According to r2SCAN, tetragonal IrCu₂Ga₇ [#128] has a calculated bandgap of 0.0 eV. At the r2SCAN level, orthorhombic ErWC₂ [#62] shows an E_p,mid/E_p,max of the three principal plasma energies of 0.87, a solar absorption efficiency of a flat surface of 50 %, a luminous transmittance in daylight (10 nm film) of 26 %, a −ε′/ε″ (633 nm) of 0.00, a reflectance R at λ = 633 nm of 48 % and a reflectance difference between polarizations at 633 nm of 9 points. At the r²SCAN+rVV10 level, 1T-ferrous chloride [#164] (remark: the magnetic order is undecided) shows a magnetic moment of 1.3 Bohr magnetons per atom. In experiments on FeCl2 (R-3m), the saturation moment per atom is 1.467 μB (single crystal, in a saturating field, 4.2 K, saturation magnetisation above the metamagnetic transition). According to HSE06, monoclinic LuMoO₄ [#15] (temperature: 300) (remark: without scattering by spins) has a κ_ph at 300 K along the most thermally conductive direction, from the BTE at the HSE06 level of 5.78 W m⁻¹ K⁻¹, a κ_L,avg (300 K, isotopically pure, BTE, HSE06) of 5.27 W m⁻¹ K⁻¹, a HSE06 lattice thermal conductivity in the a direction at 300 K from the phonon BTE of 5.55 W m⁻¹ K⁻¹, a BTE-calculated LTC along the b axis at 300 K using HSE06 of 4.42 W m⁻¹ K⁻¹ and a κ_L along c at 300 K (HSE06, phonon BTE) of 5.71 W m⁻¹ K⁻¹. At the r²SCAN+rVV10 level, tetragonal ordered CdTe₀.₂₅S₀.₇₅ [#121] (temperature: 300) shows a largest eigenvalue of κ_lat (r2SCAN, phonon BTE, T = 300 K) of 4.68 W m⁻¹ K⁻¹, an isotropic average of the lattice thermal conductivity tensor at 300 K without isotopic disorder (phonon Boltzmann equation, r2SCAN meta-GGA) of 4.66 W m⁻¹ K⁻¹, a four-phonon contribution to the total scattering rate of heat-carrying phonons at 300 K (BTE, r2SCAN) of 28.1 %, a thermal-conductivity-weighted median phonon mean free path at 300 K from r2SCAN BTE calculations of 132.2 nm, a lattice thermal conductivity along the a axis at 300 K from the Boltzmann transport equation with r2SCAN of 4.68 W m⁻¹ K⁻¹ and a component of the lattice thermal conductivity tensor along b at 300 K (DFT-r2SCAN, BTE) of 4.68 W m⁻¹ K⁻¹. At the r2SCAN level, W4Mo5 [I4/mmm] shows a formation energy from the elements of 0.0 eV atom⁻¹. At the r2SCAN level, orthorhombic MnCoB₃ [#63] shows a calculated density of 6.30 g/cm3, a decomposition energy (negative if stable) of 26 meV atom⁻¹, a cohesive energy of 5.57 eV atom⁻¹ and a N(E_F) of 0.30 per eV per atom. According to r²SCAN+rVV10, Sb2Se [P-3m1] has a magnetic moment of 0.0 Bohr magnetons per atom. According to r2SCAN, monoclinic HoNi₂B₂ [#15] (no spin) has a formation energy from the elements of -0.6 eV atom⁻¹. At the r²SCAN, with independent particles level, ScCu6Si2 [P4/mmm] shows an extinction coefficient κ of the film at a wavelength of 365 nm of 2.77 and a n_film(365 nm) of 2.02. At the HSE06 level, rhombohedral Y₂CS [#166] shows a calculated smallest direct gap of 0.70 eV. According to r²SCAN+U, triclinic CuFe₂V₃O₁₂ [#2] has a bulk modulus B_0 of 78 GPa. According to PBEsol, tetragonal Er₂Ni₂Sn [#127] has a formation energy from the elements of -0.6 eV atom⁻¹. According to r²SCAN+rVV10, C15 HfW2 [Fd-3m] has a V/N of 18 Å3/atom. In experiments on it, the volume is 18.16 Å³/atom (diffraction). At the r2SCAN level, wurtzstannite copper cadmium germanium sulfide shows a c-axis phonon thermal conductivity κ_ph at T = 300 K (Boltzmann transport equation, r²SCAN meta-GGA) of 4.73 W m⁻¹ K⁻¹. According to r2SCAN, NdZnSbO [P4/nmm] has a formation energy from the elements of -1.8 eV atom⁻¹. At the r2SCAN level, orthorhombic LiY₃Ga [#63] shows a V/N of 29 Å3/atom. According to the bands' velocities (r²SCAN, with PBEsol's spin-orbit correction), Hf4TiC5 [I4/m] has a ħω_p (r²SCAN) of 3.35 eV. At the DD-r²SCANH with spin-orbit coupling level, orthorhombic Al₅As₃Se₃ [#25] shows a calculated bandgap of 2.4 eV. At the r2SCAN level, the (010) surface of PuNbO4 [C2/c] shows a valence band maximum below the vacuum level of 4.7 eV. At the r²SCAN+rVV10 level, the (100) orthorhombic Mg₂HgTe₃ surface [#44] shows a surface energy σ of 0.4 J m-2. According to r2SCAN, cubic MoTc [#221] has a bulk modulus B_0 of 296 GPa. At the a photodiode's simulation (drift-diffusion, with HSE06's gap and carriers and r²SCAN+rVV10's spectrum) level, α-gallium telluride shows a bandwidth-efficiency product (BEP) of 0.00 GHz and a quantum efficiency under 940 nm illumination of 0.00 %. At the r2SCAN level, titanium aluminum carbide 312 MAX phase shows a calculated bandgap of 0.0 eV. In the lab, it shows a band gap of 0 eV (MAX phase, a metal, no gap).